First-principles data

## zinc-blende LiCl
GGA-PBEsol results
bulk modulus: 26 GPa
observed: LiCl (Fm-3m): bulk modulus = 32.4 GPa

## Ta2CN (space group Pmmm, no. 47), ordered variant in Pmmm
GGA-PBE results
DOS near E_F (about ±0.4 eV): 0.365 states/eV per atom

## Si
GGA-PBEsol results
theoretical band gap E_g: 0.47 eV
observed: band gap = 1.12 eV (cubic, 298 K)

## NbTaLi2O6 (space group R-3, no. 148), biaxially strained by -1% in the (0001) plane
PBE0@PBE results
theoretical direct gap E_g,dir: 5.644 eV

## Al2GaInN4 (space group P-42m, no. 111)
GGA-PBEsol results
θ_D from the mean sound velocity: 616.8 K

## CdI2-type SiS2
HSE06 results
theoretical band gap E_g: 2.20 eV

## SiGe5P8 (space group Cc, no. 9)
GGA-PBEsol results
formation enthalpy: 0.12 eV atom⁻¹

## β-tridymite SiO2, under uniaxial strain of +2.4% in the [11-20] direction, other dimensions fixed
r²SCAN results
avg. NN distance r_NN: 1.614 Å
min. O–1NN distance: 1.611 Å
maximum first-shell O–neighbour separation r_max: 1.619 Å

## 3R beta-In2Se3
PBE+D3(BJ) results
mean atomic volume: 25.0 A^3/atom
observed: volume = 27.85 Å³/atom (diffraction)

## PbGe3Si2N8 (space group Pm, no. 6), ε_[010] = -1.2%, uniaxial
PW91 results
remark: doubtful
hole effective mass (harmonic mean over directions): 7.569 m₀

## ZnHg2MgO4 (space group Pmmm, no. 47), under 3 GPa
WC results
DOS near E_F (about ±0.2 eV): 0.158 states/eV per atom

## Mo3WSe8 (space group Pmm2, no. 25), biaxially strained by +1.5% in the (010) plane
HSE06@PBE results
theoretical band gap E_g: 1.26 eV